First-principles data

compound & space group & system & functional & remark & highest Γ-point phonon frequency [cm^-1] & experiment \\
\hline
Al$_{2}$Sc$_{3}$Zn & P4/mmm, no. 123 & +3% biaxial strain in the (110) plane & PBEsol & without LO-TO splitting & 274 & - \\
Mo3WO12 & Cm & - & r2SCAN & without LO-TO splitting & 1027 & - \\
F$_{4}$Pd & Fdd2, no. 43 & +1.6% biaxial strain in the (001) plane & r²SCAN+D3(BJ)-ATM & without LO-TO splitting & 668 & - \\
AgAsY & P6$_{3}$/mmc, no. 194 & - & PET-OMAD-S (machine-learned potential) & without LO-TO splitting & 221 & - \\
O$_{5}$Ru$_{2}$ & C2/m, no. 12 & - & r2SCAN & without LO-TO splitting & 785 & - \\
AgF$_{5}$ORb$_{2}$Zr & I4mm, no. 107 & - & SevenNet-l3i5 (machine-learned potential) & without LO-TO splitting & 781 & - \\
MnPbPd$_{2}$ & Fm$\bar{3}$m, no. 225 & on the lattice of MnPd2Sn & PBEsol & without LO-TO splitting & 185 & - \\
AlBN$_{2}$ & P3m1, no. 156 & +0.5% biaxial strain in the (0001) plane & PBEsol & without LO-TO splitting & 1019 & - \\
Mg5CdS2Se2Te2 & P1 & - & HSE06 & without LO-TO splitting & 334 & - \\
LuTaS4 & C2/c & +1% uniaxial strain along [001] & r2SCAN & without LO-TO splitting & 437 & - \\
BrNTi & R$\bar{3}$m, no. 166 & -2% uniaxial strain along [11-20] & MACE-MPA-0+D3(BJ) (machine-learned potential) & without LO-TO splitting & 527 & - \\
plattnerite (O$_{2}$Pb) & - & - & vdW-DF3-opt2 & without LO-TO splitting & 603 & highest zone-centre phonon 653 cm⁻¹ (Raman) \\
Ni$_{5}$Ta & P$\bar{6}$2m, no. 189 & -3% uniaxial strain along [0001] & PBEsol & without LO-TO splitting & 330 & - \\
Ag$_{3}$Sc$_{2}$ & I4/mmm, no. 139 & at 7.5 GPa & PET-OMat-S (machine-learned potential) & without LO-TO splitting & 238 & - \\
Ga$_{2}$Ru & Fddd, no. 70 & +2% biaxial strain in the (100) plane & PBEsol & without LO-TO splitting & 273 & - \\
Ge$_{2}$Si$_{2}$TaTi$_{3}$ & Pm, no. 6 & - & PBEsol & without LO-TO splitting & 397 & - \\